- BaCaPtAl (R3m): SevenNet-l3i5 (machine-learned potential) shear modulus (Hill average) 4.16 GPa, Young's modulus (Hill average) 10.70 GPa, elastic constant C11 38.34 GPa, elastic constant C12 17.22 GPa, elastic constant C13 -0.55 GPa, elastic constant C33 4.95 GPa
- NaAsTi2O6 (C2/m): MACE-MPA-0 (machine-learned potential) lowest optical phonon at the zone centre (negative if imaginary) -215.6 cm⁻¹
- CuSrSeF (P4/nmm): PET-OMAD-S (machine-learned potential) elastic constant C44 32.38 GPa, Poisson's ratio (Hill average) 0.296, longitudinal speed of sound in a polycrystal 4.200 km/s, transverse speed of sound in a polycrystal 2.261 km/s, elastic Debye temperature 289.2 K
- Sn3AsO4F3 (R3): SevenNet-0 (machine-learned potential) formation energy -1.72 eV per atom
- hexagonal titanium diboride: N12 volume 8.3 Å³ per atom; vs measured: volume = 8.55 Å³/atom (diffraction)
- Al3InAs3P (P3m1): DFT-r2SCAN volume 23.6 Å³ per atom
- GaZnNO (Pmc2_1), same cell size and shape as ZnAlNO: DFT-r2SCAN calculated smallest direct gap 1.892 eV
- InSc7 (Fm-3m): DFT-PBEsol bulk modulus 60 GPa
- WNb (Fd-3m), on the lattice of TaNb: DFT-r2SCAN electron-phonon coupling constant λ 0.556, electrons' mean free path at 300 K 8.257 nm
- ZnHgTe2 (P3m1): PET-OMAD-S (machine-learned potential) lowest optical phonon at the zone centre (negative if imaginary) 15.89 cm⁻¹
- ZnHgCd3STe4 (Cm): Stillinger-Weber (force field) shear modulus (Hill average) 19.79 GPa, Young's modulus (Hill average) 52.28 GPa, highest zone-centre vibration of the computed cell 387.4 cm⁻¹, energy of mixing from Cd4ZnSTe4 and Hg4ZnSTe4 in the Cm structure 7.093 meV/atom, Poisson's ratio (Hill average) 0.321, longitudinal speed of sound in a polycrystal 3.478 km/s
- platinum (Fm-3m), uniaxial [111] strain of +3%: DFT-r2SCAN (remark: doubtful) resistivity from phonons at 300 K (along c) 14.93 μΩ cm, electron-phonon coupling constant λ 0.875; vs measured: unstrained Pt (Fm-3m): electron–phonon coupling constant = 0.6 (empirical, from tunnelling, Tc and specific heat); unstrained Pt (fcc, Fm-3m): resistivity = 9.81 μΩ cm (273 K)